{"formula": "Pt4Co2PdNi", "sg": "Amm2", "xc": "DFT (PBEsol)", "density ρ [g/cc]": 16.38, "nearest-neighbor distance averaged over all atoms [Å]": 2.622, "unit-cell parameter a [Å]": 4.356, "b-axis lattice constant [Å]": 5.383, "cell parameter along the c axis [Å]": 9.191, "average distance from the Pt site to its 12 nearest neighbors [Å]": 2.675}
{"formula": "Ag6PNbS8", "sg": "P-4m2", "xc": "HSE06 hybrid DFT", "density ρ [g/cc]": 3.457, "nearest-neighbor distance averaged over all atoms [Å]": 2.324, "unit-cell parameter a [Å]": 8.866, "cell parameter along the c axis [Å]": 6.279, "average distance from the P site to its 4 nearest neighbors [Å]": 2.051}
{"formula": "Mn3CoMoGe3", "sg": "P6322", "xc": "DFT (PBEsol)", "density ρ [g/cc]": 8.086, "nearest-neighbor distance averaged over all atoms [Å]": 2.453, "unit-cell parameter a [Å]": 7.151, "cell parameter along the c axis [Å]": 4.986, "average distance from the Mo site to its 8 nearest neighbors [Å]": 2.526}
{"formula": "AlCo2", "sg": "Fd-3m", "xc": "r2SCAN meta-GGA", "density ρ [g/cc]": 6.597, "nearest-neighbor distance averaged over all atoms [Å]": 2.480, "unit-cell parameter a [Å]": 6.632, "average distance from the Al site to its 16 nearest neighbors [Å]": 2.780}
{"formula": "phosphorus", "sg": "R-3m", "xc": "rev-vdW-DF2", "density ρ [g/cc]": 2.845, "nearest-neighbor distance averaged over all atoms [Å]": 2.283, "unit-cell parameter a [Å]": 3.384, "cell parameter along the c axis [Å]": 21.88, "average distance from the P site to its 3 nearest neighbors [Å]": 2.283, "lab value": "P (molecular P4): density 1.82 g/cm³"}
{"formula": "Pb2FeMoO6", "sg": "Fm-3m", "xc": "r2SCAN meta-GGA", "density ρ [g/cc]": 8.753, "nearest-neighbor distance averaged over all atoms [Å]": 2.126, "unit-cell parameter a [Å]": 7.950, "average distance from the Pb site to its 12 nearest neighbors [Å]": 2.811}
{"formula": "Zn2HgSSe2", "sg": "Cmc21", "xc": "DFT (PBEsol)", "density ρ [g/cc]": 6.205, "nearest-neighbor distance averaged over all atoms [Å]": 2.397, "unit-cell parameter a [Å]": 12.03, "b-axis lattice constant [Å]": 6.996, "cell parameter along the c axis [Å]": 6.631, "average distance from the Zn site to its 4 nearest neighbors [Å]": 2.413}
{"formula": "Zr5W3", "sg": "P4/mmm", "xc": "r2SCAN meta-GGA", "density ρ [g/cc]": 10.44, "nearest-neighbor distance averaged over all atoms [Å]": 2.861, "unit-cell parameter a [Å]": 3.401, "cell parameter along the c axis [Å]": 13.85, "mean radius of the first coordination shell around the zirconium site [Å]": 3.165}
{"formula": "CuCr5Se8", "sg": "F-43m", "case": "-2.4% equibiaxial strain in (001)", "xc": "r2SCAN meta-GGA", "density ρ [g/cc]": 5.608, "nearest-neighbor distance averaged over all atoms [Å]": 2.433, "shortest Cr–neighbor distance in the first coordination shell [Å]": 2.424, "maximum first-shell Cr–neighbour separation r_max [Å]": 2.555, "(001) out-of-plane strain [%]": 3.015}
{"formula": "AuInOSe", "sg": "P4mm", "xc": "DFT (PBEsol)", "density ρ [g/cc]": 9.359, "nearest-neighbor distance averaged over all atoms [Å]": 2.264, "unit-cell parameter a [Å]": 3.817, "cell parameter along the c axis [Å]": 9.905, "average distance from the O site to its 6 nearest neighbors [Å]": 2.537}
{"formula": "In2Ga5PSb6", "sg": "R3m", "xc": "r2SCAN meta-GGA", "density ρ [g/cc]": 5.410, "nearest-neighbor distance averaged over all atoms [Å]": 2.630, "unit-cell parameter a [Å]": 4.358, "cell parameter along the c axis [Å]": 75.02, "average distance from the Sb site to its 4 nearest neighbors [Å]": 2.698}
{"formula": "MnNiS2O8", "sg": "P-3m1", "xc": "HSE06 hybrid DFT", "density ρ [g/cc]": 3.639, "nearest-neighbor distance averaged over all atoms [Å]": 1.587, "unit-cell parameter a [Å]": 5.074, "cell parameter along the c axis [Å]": 6.258, "average distance from the S site to its 4 nearest neighbors [Å]": 1.472}
{"formula": "CuBiO2", "sg": "Immm", "xc": "r2SCAN meta-GGA", "density ρ [g/cc]": 7.649, "nearest-neighbor distance averaged over all atoms [Å]": 1.916, "unit-cell parameter a [Å]": 3.991, "b-axis lattice constant [Å]": 5.921, "cell parameter along the c axis [Å]": 11.19, "shortest interatomic distance involving Bi [Å]": 2.192}
{"formula": "V6MnCo", "sg": "Cmmm", "case": "Cmmm-type ordering", "xc": "r2SCAN meta-GGA", "density ρ [g/cc]": 7.120, "nearest-neighbor distance averaged over all atoms [Å]": 2.504, "unit-cell parameter a [Å]": 5.806, "b-axis lattice constant [Å]": 17.41, "cell parameter along the c axis [Å]": 5.806}
{"formula": "Li2HgSnSSe3", "sg": "Cm", "xc": "DFT (PBEsol)", "density ρ [g/cc]": 5.004, "unit-cell parameter a [Å]": 8.232, "b-axis lattice constant [Å]": 8.327, "cell parameter along the c axis [Å]": 7.127, "∠(a, c) of the conventional cell [deg]": 125.1, "average distance from the Li site to its 4 nearest neighbors [Å]": 2.492}
{"formula": "Sc5AsO4", "sg": "Immm", "xc": "r2SCAN meta-GGA", "density ρ [g/cc]": 4.650, "nearest-neighbor distance averaged over all atoms [Å]": 2.255, "unit-cell parameter a [Å]": 3.276, "b-axis lattice constant [Å]": 4.803, "cell parameter along the c axis [Å]": 16.51, "average distance from the O site to its 6 nearest neighbors [Å]": 2.320}
{"formula": "Ba2CoNiN2", "sg": "Pmmm", "xc": "DFT (PBEsol)", "density ρ [g/cc]": 6.485, "nearest-neighbor distance averaged over all atoms [Å]": 2.106, "unit-cell parameter a [Å]": 3.555, "b-axis lattice constant [Å]": 3.562, "cell parameter along the c axis [Å]": 8.498, "average distance from the Ni site to its 2 nearest neighbors [Å]": 1.781}
{"formula": "NiLi2Mn2O6", "sg": "R3", "xc": "DFT (PBEsol)", "density ρ [g/cc]": 4.547, "nearest-neighbor distance averaged over all atoms [Å]": 1.934, "unit-cell parameter a [Å]": 4.883, "cell parameter along the c axis [Å]": 14.77, "average distance from the Li site to its 11 nearest neighbors [Å]": 2.402}
{"formula": "Ta2VPd9", "sg": "P4/mmm", "xc": "r2SCAN meta-GGA", "density ρ [g/cc]": 12.48, "nearest-neighbor distance averaged over all atoms [Å]": 2.728, "unit-cell parameter a [Å]": 3.936, "cell parameter along the c axis [Å]": 11.77, "average distance from the V site to its 12 nearest neighbors [Å]": 2.802}
{"formula": "Li3PdGa3Sn2", "sg": "P-62m", "xc": "DFT (PBEsol)", "density ρ [g/cc]": 6.059, "nearest-neighbor distance averaged over all atoms [Å]": 2.657, "unit-cell parameter a [Å]": 7.512, "cell parameter along the c axis [Å]": 3.218, "mean radius of the first coordination shell around the lithium site [Å]": 2.696}
{"formula": "CaC2-II", "sg": "C2/c", "xc": "DFT (PBEsol)", "density ρ [g/cc]": 2.283, "nearest-neighbor distance averaged over all atoms [Å]": 1.685, "unit-cell parameter a [Å]": 6.521, "b-axis lattice constant [Å]": 4.081, "cell parameter along the c axis [Å]": 7.291, "∠(a, c) of the conventional cell [deg]": 106.0, "lab value": "density 2.17 g/cm³ (II, X-ray density), a = 6.6, b = 4.19, c = 7.31 Å (83 K, on the paper's own axes)"}
{"formula": "NiHgC6N6", "sg": "Fm-3m", "xc": "DFT (PBEsol)", "density ρ [g/cc]": 2.223, "nearest-neighbor distance averaged over all atoms [Å]": 1.299, "unit-cell parameter a [Å]": 10.75, "average distance from the Hg site to its 6 nearest neighbors [Å]": 2.353}
{"formula": "Hf2TiS6", "sg": "C2/m", "xc": "r2SCAN+D3(BJ)", "density ρ [g/cc]": 5.201, "nearest-neighbor distance averaged over all atoms [Å]": 2.474, "unit-cell parameter a [Å]": 13.15, "b-axis lattice constant [Å]": 3.556, "cell parameter along the c axis [Å]": 8.465, "∠(a, c) of the conventional cell [deg]": 105.5}
{"formula": "B4Al3NAs6", "sg": "R3m", "xc": "r2SCAN meta-GGA", "density ρ [g/cc]": 4.233, "nearest-neighbor distance averaged over all atoms [Å]": 2.076, "unit-cell parameter a [Å]": 3.579, "cell parameter along the c axis [Å]": 62.35, "mean radius of the first coordination shell around the boron site [Å]": 2.083}